DFT results

Task: estimate the PBE result for 15R-SiC.
Answer: a-axis length 3.094 Å, lattice constant c 37.97 Å, D$_{calc}$ 3.172 g cm⁻³, mean distance to the closest neighbouring atom 1.895 Å and minimum pair distance r$_{min}$ around Si sites 1.894 Å
Experiment gives it a = 3.08, c = 37.82 Å (15R) and a density of 3.21 g/cm³ (15R).

Task: estimate the PBE result for Hf$_{4}$Nb$_{5}$Fe$_{4}$Sn (No. 140).
Answer: calculated E$_{CBM}$ − E$_{VBM}$ over the mesh k-points only (may exceed the true E$_{g}$, taken as 0 if below 0.1 eV) 0.00 eV

Task: estimate the r2SCAN result for La$_{2}$NiZnSb$_{4}$ (No. 115) (at 8 GPa).
Answer: DOS within ~0.2 eV of E$_{F}$ 0.285 states/eV per atom

Task: estimate the CHGNet 0.3.0 (machine-learned potential) result for GdPt$_{4}$In (No. 216) (+1.5% biaxial strain in the (001) plane).
Answer: E(ε) − E(0) 2.253 meV per atom and avg. in-plane stress (+ = tension) 1.249 GPa

Task: estimate the PBEsol result for tau-MnAl (No. 123).
Answer: DOS within ~0.2 eV of E$_{F}$ 0.538 states/eV per atom, ⟨v$_{F}$⟩ 4.671 10⁵ m/s, spin polarization near E$_{F}$ -39.24 %, polycrystalline shear modulus in the Voigt-Reuss-Hill approximation 89.62 GPa, polycrystalline Young's modulus (Hill) 223.5 GPa and elastic constant C$_{11}$ 309.6 GPa

Q: What does PBE give for Cd2Sb2O7 (Fd-3m) (remark: doubtful: it includes the strain energy of another functional's geometry)?
A: The E$_{f}$ is -1.34 eV per atom.

Q: What does LDA give for BaSrTi2O6 (P4/mmm) (-1.5% biaxial strain in the (001) plane)?
A: The mean atomic volume is 11.7 Å3/atom.

Q: What does PBEsol give for L12 TiPt$_{3}$?
A: The D$_{calc}$ is 17.75 g cm⁻³, the mean distance to the closest neighbouring atom is 2.756 Å, the a-axis length is 3.898 Å and the mean Pt-site bond distance (CN = 12) is 2.756 Å.
Measurements on it find a = 3.898 Å (L1_2, 298 K).

Q: What does r²SCAN+rVV10 give for ZnSn$_{3}$O$_{4}$ (No. 99) (at 1.5 GPa)?
A: The calculated bandgap energy is 0.83 eV.

Q: What does PBE+D3 give for SnSiC$_{2}$ (No. 115) (-1.5% biaxial strain in the (110) plane) (remark: doubtful)?
A: The E(ε) − E(0) is 5.878 meV per atom and the avg. in-plane stress (+ = tension) is -4.929 GPa.

Q: What does PBEsol give for TiSi (Cmmm)?
A: The lowest zone-centre optic mode frequency (negative when imaginary) is 144.3 cm-1.

Task: estimate the rev-vdW-DF2 result for WMoTe$_{4}$ (No. 187) (+3% biaxial strain in the (0001) plane).
Answer: strain perpendicular to the (0001) plane -1.484 %

Q: What does PET-OMat-S+D3(BJ) (machine-learned potential) give for alpha-Mg$_{3}$Sb$_{2}$?
A: The mean atomic volume is 25.3 Å3/atom.
In experiments on it, the volume is 26.18 Å³/atom (diffraction).

Task: estimate the LDA result for an ultrathin sheet of MnP$_{2}$GeSe$_{6}$.
Answer: electron affinity χ 4.53 eV

Q: What does LAK give for Pt$_{3}$Al$_{4}$ (No. 12)?
A: The DOS within ~0.2 eV of E$_{F}$ is 0.352 states/eV per atom.

Task: estimate the PET-OMat-S (machine-learned potential) result for NaAuCl2 (Amm2) (at 1 GPa).
Answer: mean atomic volume 22.4 Å3/atom

Q: What does PBE+D3 give for Mg$_{3}$Al$_{2}$O$_{6}$ (No. 160)?
A: The E$_{f}$ is -2.82 eV per atom.

Q: What does r2SCAN give for an ultrathin sheet of SnCdO$_{2}$ (remark: doubtful)?
A: The electron affinity χ is 1.74 eV.

Task: estimate the PBEsol+D3(BJ) result for Cs$_{3}$ClBr$_{2}$ (No. 187).
Answer: lowest zone-centre optic mode frequency (negative when imaginary) 37.16 cm-1

Task: estimate the PBE result for Ba$_{3}$Cd$_{2}$As$_{4}$ (No. 12) (-3.6% uniaxial strain along [010]).
Answer: maximum first-shell Cd–neighbour separation r$_{max}$ 2.876 Å and mean ε$_{trans}$ 1.081 %

Q: What does PBE give for zinc-blende AlAs (F-43m) (+1% biaxial strain in the (001) plane) (remark: doubtful: the result may have an error that comes from the set-up or the analysis)?
A: The m$_{e}$* is 0.35 m_e.
Measurements on unstrained AlAs (zincblende, F-43m) find an electron mass of 0.35 m_e (X minimum).

Q: What does EAM (force field) give for Co$_{3}$PdPt$_{3}$ (No. 146)?
A: The K$_{0}$ is 246 GPa.

Q: What does PBE give for La$_{2}$ScLuO$_{6}$ (No. 156)?
A: The a-axis length is 3.752 Å, the lattice constant c is 11.92 Å, the D$_{calc}$ is 6.785 g cm⁻³ and the mean distance to the closest neighbouring atom is 2.247 Å.

Q: What does LDA give for VZrTi2N4 (C2/m) (remark: doubtful: it includes the strain energy of another functional's geometry)?
A: The E$_{f}$ is -2.15 eV per atom.